Simulation summary

Within r2SCAN+rVV10, HgPdCl6 in R-3c, rhombohedral is found to have a V/N of 23.1 Å³/atom. In the lab, In2Ge2O7 (C2/m) shows a volume of 12.73 Å³/atom (300 K, diffraction). In2Ge2O7 in Fd-3m was studied in r2SCAN, where its V/N equals 10.5 Å³/atom. When AgNO3 (Pbca) is measured, the volume is 12.97 Å³/atom (diffraction). Within r2SCAN+rVV10, orthorhombic AgNO3 is found to have a V/N of 12.0 Å³/atom. In experiments on ScVO4 (I41/amd), the volume is 11.72 Å³/atom (diffraction). Within r2SCAN, scheelite ScVO4 is found to have a V/N of 10.4 Å³/atom. BiHgSn2F4 in P-1 was studied in r2SCAN, where its V/N equals 22.0 Å³/atom. Within r2SCAN, CsPbPO4 in Pnma is found to have a V/N of 18.3 Å³/atom. Within r2SCAN+U, InCrO3 in R3c, rhombohedral is found to have a V/N of 11.0 Å³/atom. LiCaSb in P-62m, hexagonal was studied in r2SCAN, where its V/N equals 25.1 Å³/atom. Pt2CuGa in P4/mmm, tetragonal was studied in PBEsol, where its V/N equals 13.8 Å³/atom. Na3SnS3 in R-3, rhombohedral was studied in r2SCAN+rVV10, where its V/N equals 23.8 Å³/atom. As measured, Y2(SO4)3 (Pbcn) has a volume of 15.91 Å³/atom (diffraction). Y2(SO4)3 in Pbcn, orthorhombic was studied in r2SCAN, where its V/N equals 16.3 Å³/atom. RaBeCl4 in I41/a was studied in r2SCAN+rVV10, where its V/N equals 26.4 Å³/atom.